Calculated properties

According to GGA-PBE, B2 LaZn has a length of lattice vector a of 3.763 angstrom. As measured, it has a = 3.76 Å (B2).
According to r²SCAN, tetragonal strontium hafnium ruthenium silicide (SrHfRu2Si2) (space group P4mm, no. 99) has a density of electronic states g(E) within roughly 0.4 eV on either side of the Fermi level of 0.604 states/eV per atom.
According to SCAN, a neutral V_Nb center in monoclinic tantalum niobium oxide (TaNbO5) (space group Pm, no. 6) (28-atom cell, from the pure elements) (remark: doubtful: it includes the strain energy of another functional's geometry) has a defect formation energy of 16.42 eV.
At the PBE+D3(BJ) level, monoclinic PS3Zn (space group C2/m, no. 12) shows a length of lattice vector a of 5.924 angstrom, a unit cell dimension b of 10.26 angstrom, a unit-cell parameter c of 6.647 angstrom, a mass per unit volume of 3.312 g/cm3, an average nearest-neighbor distance of 2.141 angstrom and a lattice parameter β (conventional cell) of 107.1 °. In the lab, it shows a = 5.958, b = 10.325, c = 6.765 Å (monoclinic layered, single crystal, single-crystal XRD, on the paper's own axes) and a density of 3.207 g/cm³ (monoclinic, calculated from lattice parameters, X-ray).
At the PBE+D3(BJ) level, the (100) surface of In2Ga3PAs4 (space group I-4m2) (4.1 Å film) shows an electron affinity (EA) of 3.83 eV.
According to WC, the (110) surface of YVRu2 (space group P4/mmm) (8.7 Å film) (remark: doubtful: it includes the strain energy of another functional's geometry) has a surface energy of 1.75 J m-2.
According to GGA-PBEsol, the (100) surface plane of tetragonal W2Ga5 intermetallic (space group P4/mbm, no. 127) (4.5 Å film) has an average nearest-neighbor distance of 2.515 angstrom, a slab thickness d between the centres of the outermost atoms of 4.642 angstrom and a shortest nearest-neighbor distance of 2.460 angstrom.
At the GGA-PBEsol level, D03-ordered CoFe3 shows a volume per atom of 11.0 Å³ per atom.
According to PBE+D3(BJ), Bi2Te3 (space group R-3m) has a theoretical band gap of 0.26 eV. When it is measured, the band gap is 0.13 eV (tetradymite-type, 300 K).
At the GGA-PBEsol level, the (010) monoclinic ordered Sn0.5Si0.5O2 surface (space group Pc, no. 7) (5.3 Å film) shows a valence band maximum below the vacuum level of 8.28 eV.
At the GGA-PBEsol level, tetragonal Th2Al intermetallic (space group I4/mcm, no. 140) shows a theoretical band gap of 0.00 eV. Experimentally, Th2Al (I4/mcm) has a band gap of 0 eV (C16 (Al2Cu type), a metal, no gap).
At the LAK level, trigonal ordered ReS1.5Se0.5 (space group P3m1, no. 156) shows a density of electronic states g(E) within roughly 0.4 eV on either side of the Fermi level of 0.715 states/eV per atom.